Simulation summary

- Ag2SiTe3 in P21/c, (010) surface, 10.9 Å film: HSE06 ionisation energy 5.44 eV
- SrTiO3 (strontium titanium trioxide) in R-3, (11-20) slab, 8.0 Å thick: HISS ionisation energy 7.37 eV [experiment: SrTiO3 (cubic perovskite, Pm-3m): ionisation energy 7.5 eV ((001) face, photoelectron spectroscopy)]
- MoWS2Se2 in C2/m, free-standing 2D crystal, number of layers: 3: rVV10 (remark: doubtful) ionisation energy 4.68 eV
- Ag2BiSbSe4 in Imma, (110) surface, 11.4 Å film: r²SCAN ionisation energy 4.71 eV
- ScSiTe3 in P-31m, free-standing 2D crystal, 1 monolayer: r2SCAN+rVV10 ionisation energy 5.62 eV
- CsBrF6 (cesium hexafluorobromate(V)) in R-3m, (11-20) slab, 14.4 Å thick: PBEsol+D3 ionisation energy 7.84 eV
- BiNbO4 (bismuth orthoniobate) in C2/c, (0 1 0) slab, 16.8 Å thick: HSE06 ionisation energy 8.18 eV
- GaIn4P4As in Imm2, (0 1 0) slab, 4.1 Å thick: HISS ionisation energy 5.87 eV
- Al2Ga3InN6 in C2, (1 0 0) slab, 4.8 Å thick: HISS+SOC ionisation energy 6.69 eV
- Ga3BNAs3 in Cm, (0 1 0) slab, 3.7 Å thick: PBEsol ionisation energy 5.35 eV
- Tl3AsSe3 (thallium arsenic selenide) in R3m, (11-20) slab, 9.8 Å thick: PBEsol ionisation energy 4.63 eV
- ZnInScSe3 in Cmcm, (1 1 0) slab, 7.5 Å thick: HISS ionisation energy 6.00 eV
- AuCa2O2Br in R-3m, (11-20) slab, 3.8 Å thick: PBEsol ionisation energy 4.36 eV
- Al3PAs2 in Cmc21, (0 1 0) slab, 10.3 Å thick: r²SCAN ionisation energy 5.70 eV
- ZnCd4Se5 in R3m, (11-20) slab, 6.3 Å thick: r2SCAN+D3(BJ) ionisation energy 5.89 eV
- Ga5PAs3Sb in Imm2, (0 1 0) slab, 6.1 Å thick: r²SCAN ionisation energy 4.92 eV
- BaLi2As2 in I4/mmm, (1 0 0) slab, 6.7 Å thick: HSE03 ionisation energy 2.77 eV
- InZnAsTe in R3m, (11-20) slab, 4.3 Å thick: LDA ionisation energy 5.38 eV
- Fr2HCl in R-3m, (10-10) slab, 8.2 Å thick: HSE06 ionisation energy 3.42 eV
- NaMg2InSe4 in I-42m, (100) surface, 9.4 Å film: HSE06 ionisation energy 6.04 eV
- Al4PAs3 in P3m1, (11-20) slab, 9.9 Å thick: WC ionisation energy 5.53 eV
- MgCd4O5 in I4/mmm, (110) surface, 9.3 Å film: r²SCAN ionisation energy 4.77 eV
- Ag2SO3 (silver(I) sulfite) in P21/c, (0 0 1) slab, 9.4 Å thick: WC ionisation energy 5.92 eV
- HfO2 (hafnium(IV) oxide) in C2/m, (0 0 1) slab, 8.1 Å thick: r²SCAN ionisation energy 8.51 eV
- LiCrGe2O6 in C2/c, (001) surface, 10.2 Å film: r²SCAN ionisation energy 6.16 eV
- pyrophyllite dehydroxylate (Al2Si4O11), free-standing 2D crystal, 1 monolayer: r2SCAN+D3(BJ) ionisation energy 7.27 eV
- La2ZnTiO6 (lanthanum zinc titanate) in P21/c, (0 1 0) slab, 8.4 Å thick: HSE12s ionisation energy 6.91 eV
- HgMgS2 in Cm, (0 1 0) slab, 4.1 Å thick: PBEsol ionisation energy 6.13 eV
- Zn2MgSe3 in I-4m2, (1 0 0) slab, 10.1 Å thick: vdW-DF3-opt1 ionisation energy 5.95 eV
- Pt3Ti2S5Se5 in Cm, free-standing 2D crystal, number of layers: 2: HISS (remark: doubtful: this k-mesh is coarse for a metal) ionisation energy 6.62 eV
- Hg2CdSeO6 in P-1, (1 0 0) slab, 11.9 Å thick: mBEEF ionisation energy 7.37 eV
- CdBa2B2O6 in C2/m, (1 0 0) slab, 8.5 Å thick: r2SCAN+D3(BJ)+SOC ionisation energy 4.29 eV